Calculated properties

[SCAN0] Al3P2Sb in No. 119, -1% uniaxial strain along [001]: calculated band gap = 2.47 eV
[r2SCAN meta-GGA] In2Hf in No. 123: atomic volume = 23.5 Å3/atom
[DFT-LDA] PdSrP in No. 109, -0.5% uniaxial strain along [100]: atomic volume = 20.6 Å3/atom
[HSEsol] AgCdLa4Mg6 in No. 42: calculated band gap = 0.00 eV
[HSE06+D3(BJ)] Sn2ZrS6 in No. 148, on the lattice of ZrSn2Se6: calculated band gap = 1.25 eV
[r2SCAN meta-GGA] Co4FeGe3 in No. 123: atomic volume = 12.0 Å3/atom
[HSE03] Mn3HgTe4 in Pm (remark: not the ground state): calculated band gap = 0.89 eV
[HSE06 hybrid DFT] ZrScP2 in No. 166: calculated band gap = 0.00 eV
[r2SCAN meta-GGA] NbTl2FrSe3S in No. 8: one-third of the trace of the high-frequency dielectric tensor = 5.620, direction-averaged n(0) = 2.371
[r2SCAN meta-GGA] Fe4Al3 in I4/mmm, +4.5% uniaxial strain along [001]: length of lattice vector a = 2.984 Å, lattice parameter c = 20.29 Å, ρ_calc = 5.593 g cm⁻³, nearest-neighbor distance averaged over all atoms = 2.498 Å, shortest bond length from Fe to its first coordination sphere = 2.455 Å, maximum first-shell Fe–neighbour separation r_max = 3.258 Å
[r2SCAN+D3(BJ)] LaBaNO in No. 8 (remark: doubtful): static relative permittivity = 73.7
[OFR2] AlHf2C MAX phase: density of electronic states g(E) within roughly 0.2 eV on either side of the Fermi level = 0.300 states/eV per atom
[MS-PBEl] C40 NbSi2: atomic volume = 14.5 Å3/atom; vs measured: volume = 14.60 Å³/atom (diffraction)
[PET-OMat-S (machine-learned potential)] Ga5As4Sb in No. 44 (remark: without LO-TO splitting): highest Γ-point phonon frequency = 249 1/cm
[r2SCAN meta-GGA] EuOH in R-3m (remark: without LO-TO splitting): highest Γ-point phonon frequency = 928 1/cm
[DFT-LDA] MgBa2Cl6 in No. 189: one-third of the trace of the high-frequency dielectric tensor = 3.595, direction-averaged n(0) = 1.896, optical birefringence (extraordinary minus ordinary) = -0.031; vs measured: MgBa2Cl6 (phase not stated): refractive index = 1.726 (at 589 nm, greatest principal value)
[PBEsol+DMFT] wolframite-type MoNiO4, +2.4% uniaxial strain along [100] (remark: not the ground state): largest screened d-shell local moment in the paramagnetic phase = 1.840 μB, largest instantaneous d-electron local moment = 1.890 μB
[BEEF-vdW] LiZrRhSn in F-43m: conduction-band effective mass = 2.55 m_e
[r2SCAN meta-GGA] BaScGeF in P4/nmm, +1% biaxial strain in the (110) plane: atomic volume = 25.7 Å3/atom
[r2SCAN meta-GGA] Al2PSb in No. 156, -3% uniaxial strain along [11-20]: frequency of the lowest Γ-point optical mode (negative values denote imaginary frequencies) = 73.47 1/cm, average κL at 300 K = 36.29 W m-1 K-1, κL perpendicular to c at 300 K = 41.87 W m-1 K-1, κL along the c axis at 300 K = 25.12 W m-1 K-1, average lattice thermal conductivity of the isotopically pure crystal at 300 K = 37.15 W m-1 K-1
[SCAN] Be5CdS4Te2 in No. 156 (remark: doubtful: it includes the strain energy of another functional's geometry): enthalpy of formation = -0.77 eV atom⁻¹
[SevenNet-0 (machine-learned potential)] PtMn2Ge in No. 123, -3.6% uniaxial strain along [100], other dimensions held: E_strain = 8.855 meV/atom, axial stress under uniaxial loading (tensile positive) = -5.081 GPa
[GW (G0W0 from r2SCAN)] ScGeTe3 in No. 162: calculated band gap = 1.31 eV
[r2SCAN meta-GGA] AlNi in No. 198: ρ_calc = 5.931 g cm⁻³, nearest-neighbor distance averaged over all atoms = 2.389 Å, length of lattice vector a = 4.578 Å, ⟨d⟩ from the Ni site to its 13 NNs = 2.621 Å; vs measured: AlNi (Pm-3m): density = 5.86 g/cm³